Calculated properties

Ga1 In1 N4 Sc2 [#111], lattice parameters set to InGaAl2N4 values / GW (G0W0 from PBE) / computed smallest direct gap: 3.354 eV
KAg3O2 [P-3m1] / HSE06@PBE / computed smallest direct gap: 2.518 eV
Ga3 S2 Te1, two-dimensional crystal, uniaxially strained in-plane by +3%, normal to a shortest lattice vector / HSE06@PBE / computed smallest direct gap: 2.129 eV
O2 Si1 [#181] / HSE06@PBE / computed smallest direct gap: 7.540 eV; vs experimental value: O2 Si1 (P42/mnm): optical gap 8.75 eV (single crystal, 290 K, optical absorption threshold)
Cd1 O6 Sn1 Zn4 [#146] / WC / computed smallest direct gap: 1.549 eV
ordered AlAs0.25Sb0.75 [#121], ε_biax = +2.4% in the (001) plane, all other strains zero / PBE0@PBE / computed smallest direct gap: 2.055 eV
La2 O3 [#191], +2% (0001) biaxial strain / GW (G0W0 from PBEsol) / computed smallest direct gap: 3.293 eV; vs experimental value: La2 O3 (C-form, Ia-3): optical gap 5.6 eV (film, onset of strong absorption, UV absorption edge)
Cd1 Hg1 Mg1 Se3 [#156] / GGA-PBE / computed smallest direct gap: 0.277 eV
GaN5O14 [I-4], at 1.5 GPa / rev-vdW-DF2 / computed smallest direct gap: 1.684 eV
H6 K1 Lu1 Zn1 [#156] / revPBE / computed smallest direct gap: 1.840 eV
Bi1 Li1 O6 Te1 [#74] / HSE / computed smallest direct gap: 1.631 eV
I3 In1 Tl2 [#65], at a pressure of 1.5 GPa / DFT-LDA / computed smallest direct gap: 0.947 eV
ordered Sc0.75Ga0.25N [#123] / DFT-LDA (remark: doubtful: the gap is so narrow that the bands may be crossed or inverted) / computed smallest direct gap: 0.057 eV
RuAl3 [P42/mnm], on the lattice of RuIn3 / revPBE / computed smallest direct gap: 0.722 eV
Mo1 S2 Se2 W1, two-dimensional crystal, ε_xx = +3.2%, other strain components zero, x ∥ shortest lattice vector / HSE / computed smallest direct gap: 1.842 eV
Bi1 Sb1 Te3 [#11], ε_biax = +1% in the (001) plane, all other strains zero / HSE03 / computed smallest direct gap: 0.366 eV